Within PBE, ZnS in P6₃mc (at 12 GPa, starting from the wurtzite structure) is found to have an enthalpy relative to the R3m structure of 2.34 meV/atom.
Within CHGNet 0.3.0 (machine-learned potential), cubic Laves phase LuCo₂ in Fd3̄m is found to have a lowest optical phonon at the zone centre (negative if imaginary) of 62.00 cm⁻¹.
Within PBE0@PBE, double perovskite Cs₂AgSbCl₆ in Fm3̄m (-1% [001] uniaxial strain) is found to have a calculated band gap of 3.00 eV.
CdI2-type SnSe₂ (uniaxial [11̄00] strain of +2%, laterally clamped) was studied in rev-vdW-DF2 (remark: doubtful: the gap is so narrow that the bands may be crossed or inverted), where its calculated band gap equals 0.14 eV. When unstrained SnSe2 (1T layered hexagonal (trigonal), P-3m1) is measured, the band gap is 1.0 eV (optical absorption).
Within PBEsol, LiAgTe in F4̄3m is found to have a formation energy of -0.53 eV/atom.
Within Buckingham (force field), columbite TiO₂ (+1.6% [001] uniaxial strain) is found to have a volume of 10.1 Å³/atom. Experiment gives unstrained TiO2 (P42/mnm) a volume of 10.38 Å³/atom (diffraction).
Co₃Ir in P4/mmm was studied in PBEsol, where its density of states within about 0.2 eV of the Fermi level equals 1.384 states/eV per atom, its mean Fermi velocity equals 2.922 10⁵ m/s, its spin polarisation near the Fermi level equals -17.91 %, its largest spin moment on one atom equals 1.653 μB, its Drude plasma energy (mean over directions) equals 6.203 eV and its Drude plasma energy (in the basal plane) equals 6.541 eV.
Within r2SCAN, BaMnO3 in R3m (+3% biaxial strain in the (0001) plane) (remark: doubtful) is found to have a mean electron effective mass of 5.95 m_e.